{"compound": "cubic CrMnRuSb", "space_group": "F-43m, no. 216", "system": "neutral Mn-on-Sb antisite defect (Mn(Sb)), 32 atoms/cell", "method": "PBEsol", "remark": "doubtful", "DOS within ~0.4 eV of EF [states/eV per atom]": 0.498, "DOS spin polarization near EF [%]": 76.61, "total spin magnetic moment of the cell [μ_B]": 18, "maximum spin magnetic moment on a single atom [μ_B]": 3.493}
{"compound": "monoclinic Rb2Ti6O13", "space_group": "C2/m, no. 12", "method": "HISS", "calculated widest band gap in the vicinity of the Fermi level [eV]": 5.173, "calculated highest occupied to lowest unoccupied eigenvalue gap [eV]": 5.173}
{"compound": "La2FeSnO6", "space_group": "R-3", "method": "WC", "remark": "not the ground state", "maximum spin magnetic moment on a single atom [μ_B]": 3.559}
{"compound": "monoclinic LaZnHfAs3", "space_group": "P2_1/m, no. 11", "method": "PBEsol", "DOS within ~0.4 eV of EF [states/eV per atom]": 0.152}
{"compound": "tetragonal YPt2Zn", "space_group": "P4/mmm, no. 123", "system": "neutral vacant Zn site (Va(Zn)), 32 atoms/cell", "method": "PBEsol", "DOS within ~0.4 eV of EF [states/eV per atom]": 0.245}
{"compound": "trigonal BaGaSnH", "space_group": "P3m1, no. 156", "system": "(11-20) facet, 11.3 Å slab", "method": "PBEsol", "calculated direct band gap [eV]": 0.558}
{"compound": "monoclinic HfPt2S3Se3", "space_group": "Cm, no. 8", "system": "2D slab, 2-layer stack", "method": "HSE03", "remark": "doubtful", "ionization potential (IP) [eV]": 5.94}
{"compound": "Ti3In2", "system": "(10-11)-oriented slab, approximately 8 Å thick, {411} in cubic notation, with aluminum replacing the outermost indium", "method": "HSE06", "calculated E_gap [eV]": 0.00}
{"compound": "rhombohedral Al4Hf2ZrC6", "space_group": "R-3m, no. 166", "system": "neutral H interstitial (H(i)), 52 atoms per supercell, pure elements as reference", "method": "BLYP", "remark": "doubtful: it includes the strain energy of another functional's geometry", "energy of formation [eV]": 0.31}
{"compound": "LaIrPtGa2", "space_group": "Cmme", "system": "Zn substituting for Ga (5-fold site), 1 in 12", "method": "PBEsol", "energy of substitution [eV]": 0.93}
{"compound": "monoclinic RuPSe", "space_group": "P2_1/c, no. 14", "system": "(010) facet, 11.8 Å slab", "method": "MS1", "electron affinity [eV]": 4.62}
{"compound": "orthorhombic Mo5Cr3N8", "space_group": "Pmm2, no. 25", "system": "neutral vacant Mo site (Va(Mo)) (site 3 of 4), 32 atoms/cell", "method": "r2SCAN", "average nearest-neighbor outward relaxation at the defect site [angstrom]": 0.049, "maximum atomic displacement in the host lattice [angstrom]": 0.152}
{"compound": "2H-TaS2", "system": "substitutional Si impurity at the S site (Si(S)), site fraction 1/16", "method": "HSE06", "DOS within ~0.4 eV of EF [states/eV per atom]": 0.451}
{"compound": "orthorhombic Ti2Ru3RhAl2", "space_group": "Pmm2, no. 25", "system": "substitutional W impurity at the Ru site (W(Ru)) (next to 2 Al, 2 Rh, 4 Ru and 6 Ti), site fraction 1/12", "method": "r2SCAN+rVV10", "DOS within ~0.4 eV of EF [states/eV per atom]": 0.483}
{"compound": "Heusler TiCo2Al", "system": "substitutional Ta impurity at the Co site (Ta(Co)), dopant: Ta, 25%", "method": "PBEsol", "DOS within ~0.4 eV of EF [states/eV per atom]": 0.931, "total spin magnetic moment of the cell [μ_B]": 0.000, "maximum spin magnetic moment on a single atom [μ_B]": 0.000}
{"compound": "perovskite CdSnO3", "method": "PBEsol", "calculated direct band gap [eV]": 0.883, "expt.": "optical gap = 3.0 eV (at an unstated temperature)"}
{"compound": "tetragonal Zn4SeSTe2", "space_group": "I-4, no. 82", "method": "PBEsol", "isotropic aggregate VP [km/s]": 4.224, "polycrystalline transverse sound velocity [km/s]": 2.253, "elastic Debye temperature θD [K]": 259.3}
{"compound": "tetragonal PdTl6", "space_group": "P4/mmm, no. 123", "method": "PBEsol", "V/N [Å^3/atom]": 26.6}
{"compound": "Ru4RhAl5", "space_group": "P4/mmm", "system": "(101) surface, 8.7 Å film", "method": "r2SCAN", "surface formation energy [J/m^2]": 2.73}
{"compound": "TaVB3", "space_group": "Cmcm", "system": "neutral V vacancy, 50-atom cell", "method": "r2SCAN", "DOS within ~0.4 eV of EF [states/eV per atom]": 0.280}
{"compound": "tetragonal MgHg4STe4", "space_group": "I-4m2, no. 119", "method": "r2SCAN", "V/N [Å^3/atom]": 33.1}
{"compound": "hexagonal Y2NiAs2", "space_group": "P6_3/mmc, no. 194", "system": "(11-20) facet, 6.1 Å slab", "method": "HSE03", "calculated E_gap [eV]": 0.37}
{"compound": "monoclinic Hf2NiSi2", "space_group": "C2/m, no. 12", "system": "(010) facet, 3.8 Å slab", "method": "r2SCAN", "work function Φ [eV]": 4.35}
{"compound": "cubic CaAgCu4", "space_group": "F-43m, no. 216", "system": "substitutional Hf impurity at the Ca site (Hf(Ca)), site fraction 1/4", "method": "r2SCAN+SOC", "DOS within ~0.4 eV of EF [states/eV per atom]": 0.449}